Task: estimate the r²SCAN+rVV10 result for MgO (space group Fm-3m).
Answer: shear modulus G 138 GPa and E 326 GPa
Experiment gives it a shear modulus of 130 GPa (rock salt, 293 K) and a Young's modulus of 310 GPa (ceramic, 298 K).

Task: estimate the HSE result for tetragonal ordered AgIn0.5Ga0.5Te2 (space group I-4).
Answer: computed smallest direct gap 1.08 eV
Experiment gives AgIn0.5Ga0.5Te2 (alloy, I-42d) a band gap of 1.14 eV (film, optical absorption).

Task: estimate the r²SCAN, with independent particles result for trigonal Mn2Co3Si (space group P-3m1).
Answer: optical constant k of the film at 365 nm 3.54 and thin-film refractive index (n) at λ = 365 nm 3.02

Q: What does the Boltzmann equation for a metal (r²SCAN, scaled by Ziman's formula, with PBEsol's spin-orbit correction) give for monoclinic HfZr2C2 (space group C2/c)?
A: The phonon-limited electrical resistivity at 77 K from the Ziman formula is 3.06 micro-ohm cm.